crystal	symmetry	system	functional	remark	result	experiment
MnS₂	P-1	-	PBE+D3(BJ)	-	calculated band gap 0.2 eV	MnS2 (Pa-3): band gap = 2.0 eV (approximate value quoted from Zhou et al.)
AgAl	P-6m2	(11-20) surface, 4.4 Å film	PBE	-	work function 4.3 eV	-
ScAlN₂	P-6m2	-	SCAN	doubtful: it includes the strain energy of another functional's geometry	formation energy -1.7 eV/atom	-
MgZn₂Se₃(010)	Imm2	12.2 Å film	HSE06@PBE	-	electron affinity 3.8 eV	-